orthorhombic Ba2Y2AgAuSe2Te4 (Amm2, orthorhombic) by PBEsol → formation energy -1.4 eV per atom
triclinic manganese platinum oxide MnPtO4 (P-1, triclinic) by HSE06 → largest on-site spin moment 2.858 μ_B
C54 RuAl2, -0.5% biaxial strain parallel to (100) by r2SCAN → calculated E_gap 0.2 eV [lab value: unstrained RuAl2 (Fddd): band gap 0.3 eV (polycrystal, 95% dense, Arrhenius fit of resistivity above 500 K)]
tetragonal potassium copper vanadium oxide KCu2VO4 (I-42m, tetragonal) by r2SCAN → harmonic mean of the directional hole effective masses 1.081 m₀
tetragonal Li2TlAsSe4 (I-42m, tetragonal) by MVS → conduction-band effective mass 1.32 m₀
rhombohedral intermetallic BaLa2Ir (R3m, rhombohedral) by MS-B86bl → volume 41 A^3/atom
monoclinic Na2Li2Zn2SeS3 (Cm, monoclinic) by HSE06 → Hill shear modulus 23.14 GPa, Young's modulus (Voigt–Reuss–Hill average) 58.26 GPa, maximum zone-centre phonon frequency ω_max of the modelled cell 456.3 1/cm, ΔH_mix relative to NaLiZnSe2 (P3m1) and NaLiZnS2 (P3m1) 16.30 meV atom⁻¹, Poisson's ratio from the Hill-averaged bulk and shear moduli 0.259, polycrystalline longitudinal elastic wave velocity v_l 4.726 km s⁻¹
rhombohedral tantalum indium oxide TaInO2 (R-3m, rhombohedral) by HISS → volume 14 A^3/atom
tetragonal LuAgOSe (P4/nmm, tetragonal) by PBEsol → conduction-band effective mass 0.15 m₀
orthorhombic calcium mercury fluoride Ca2HgF6 (Immm, orthorhombic), +2.4% biaxial strain parallel to (001) by r2SCAN → volume 14 A^3/atom
tetragonal lithium vanadium oxide Li3VO4 (I-42m, tetragonal) by HSE06 → volume 11 A^3/atom [lab value: Li3VO4 (Pmn21): volume 10.65 Å³/atom (diffraction)]
CaSn2 (Fd-3m) by r2SCAN (remark: doubtful) → density of states within about 0.2 eV of the Fermi energy 0.089 states/eV per atom